Simulation summary

[DFT (PBEsol)] tetragonal MoNb7W4 in I4/mmm, no. 139, on the lattice of Ta4Nb7Mo (remark: without LO-TO splitting): highest optical phonon frequency at Γ = 231 cm^-1
[DFT (PBEsol)] tetragonal ZnIrMo in P4mm, no. 99: ΔE_f = -0.20 eV per atom
[r2SCAN meta-GGA] palmierite-type V2Sr3O8, +3% biaxial strain in the (10-10) plane: volume per atom = 14.5 Å³/atom [measured: unstrained V2Sr3O8 (R-3m): volume 14.10 Å³/atom (diffraction)]
[HSE06 hybrid DFT] rhombohedral AlAgTe2 in R-3m, no. 166, on the lattice of InAlTe2: N(E) within ~0.2 eV of E_F = 0.212 states/eV per atom, mean carrier speed at the Fermi energy = 4.316 10⁵ m/s
[r2SCAN meta-GGA] Hf6Nb2MoIn3 in Cmmm: Θ_D (elastic) = 272.7 K
[r2SCAN meta-GGA] orthorhombic AgRu3Ti4 in Pmmm, no. 47, on the lattice of Ti4Ru3Cu: average nearest-neighbor distance = 2.623 angstrom, ⟨d⟩ from the Ag site to its 8 NNs = 2.690 angstrom
[PBEsol+D3] rock-salt InSe in Fm-3m (remark: doubtful: it includes the strain energy of another functional's geometry): energy difference ΔE with respect to the R3m phase = -5.77 meV atom⁻¹
[HSE06 hybrid DFT] monoclinic AuGeAs2 in C2/m, no. 12: lowest q = 0 optical phonon frequency ν_opt (minus sign if imaginary) = -38.24 cm^-1
[r2SCAN+D3(BJ)] monoclinic Zn4TeSeCl4 in C2/m, no. 12: D_calc = 4.573 g/cc, cell parameter a = 18.61 angstrom, cell length b = 3.602 angstrom, unit-cell parameter c = 6.912 angstrom, β (conventional cell) = 107.1 degrees, mean interatomic distance between selenium and its 6 nearest neighbouring atoms = 2.644 angstrom
[r2SCAN meta-GGA] rhombohedral LaLiS2 in R-3m, no. 166: m_e* = 0.56 m_e
[HSE06 hybrid DFT] triclinic VKOBr3Cl in P1, no. 1, +0.75% biaxial strain in the (001) plane: calculated direct gap E_g,dir = 2.061 eV
[DFT (PBEsol)] zinc-blende MgSe in F-43m, no. 216, +1.2% biaxial strain in the (111) plane: volume per atom = 26.5 Å³/atom
[r2SCAN+D3(BJ)] BaBi2O4 in C2/m, at 1.5 GPa: cell parameter a = 19.37 angstrom, cell length b = 4.405 angstrom, unit-cell parameter c = 5.949 angstrom, D_calc = 8.105 g/cc, average nearest-neighbor distance = 2.147 angstrom, shortest Bi–X distance (X in the first shell) = 2.018 angstrom
[r2SCAN meta-GGA] cubic Al2La6O in Fm-3m, no. 225: ΔE_f = -0.81 eV per atom
[DFT (PBEsol)] monoclinic Be2RbF5 in C2, no. 5, +4.5% shear strain between [001] and [010]: total (electronic + ionic) dielectric constant = 5.2
[N12] tetragonal ZnAgRbO2 in I4mm, no. 107: lowest q = 0 optical phonon frequency ν_opt (minus sign if imaginary) = 31.45 cm^-1
[DFT-LDA] Mg2Sc2Ni in I4/mmm, +1% biaxial strain in the (001) plane: calculated band gap E_g = 0.00 eV
[r2SCAN meta-GGA] orthorhombic Nb3TaN4 in Cmm2, no. 35: volume per atom = 10.8 Å³/atom
[MS1] cubic AgCdZr6 in Pm-3, no. 200: ΔE_f = -0.12 eV per atom
[HSE06 hybrid DFT] cubic Mg4SSe3 in Pm-3m, no. 221, +1.6% uniaxial strain along [110]: calculated direct gap E_g,dir = 2.666 eV
[DFT-LDA] Heusler SnPd2Sc, +2% uniaxial strain along [001]: N(E) within ~0.2 eV of E_F = 0.501 states/eV per atom, mean carrier speed at the Fermi energy = 4.824 10⁵ m/s
[vdW-DF3-opt1] orthorhombic Rb4HICl2 in Cmmm, no. 65 (remark: doubtful: it includes the strain energy of another functional's geometry): enthalpy of mixing ΔH_mix from the Cmmm end members Rb4HCl3 and Rb4HI3 = -0.178 meV atom⁻¹
[DFT (PBEsol)] triclinic PuCs2Br3Cl3 in P1, no. 1: D_calc = 4.644 g/cc, average nearest-neighbor distance = 2.876 angstrom, cell parameter a = 6.205 angstrom, cell length b = 7.512 angstrom, unit-cell parameter c = 7.539 angstrom, avg. NN distance (Cl) = 2.564 angstrom
[PET-OMat-S (machine-learned potential)] tetragonal Al3CuNiIr in P4mm, no. 99: lowest q = 0 optical phonon frequency ν_opt (minus sign if imaginary) = 99.35 cm^-1
[optB88-vdW] Zn3InAlSe6 in R3: m_h* (harmonic average over directions) = 0.564 m_e
[DFT (PBEsol)] orthorhombic Au5Ag3V2 in Amm2, no. 38 (remark: doubtful): Θ_D (elastic) = 221.0 K
[DFT (PBEsol)] orthorhombic HfTe in Pnma, no. 62: N(E) within ~0.4 eV of E_F = 0.391 states/eV per atom, maximum phonon frequency at Γ (simulation cell) = 180.7 cm^-1
[MS-PBEl] triclinic Ti3CO8 in P1, no. 1: calculated direct gap E_g,dir = 3.800 eV
[PBEsol+D3] tetragonal Ga2SiSe in I-42d, no. 122: m_h* (harmonic average over directions) = 0.173 m_e
[PET-OMat-S (machine-learned potential)] Y4SiGeS2 in I-4m2: arithmetic mean of the Voigt and Reuss shear moduli = 48.17 GPa, Hill-averaged Young's modulus = 118.3 GPa, second-order elastic constant C11 = 174.8 GPa, second-order elastic constant C12 = 24.17 GPa, second-order elastic constant C13 = 21.28 GPa, second-order elastic constant C33 = 170.2 GPa
[PBE0] trigonal Al2InAsSb2 in P3m1, no. 156: volume per atom = 28.9 Å³/atom
[HSE06 hybrid DFT] tetragonal Al4PAs2Sb in P-42m, no. 111: calculated direct gap E_g,dir = 1.263 eV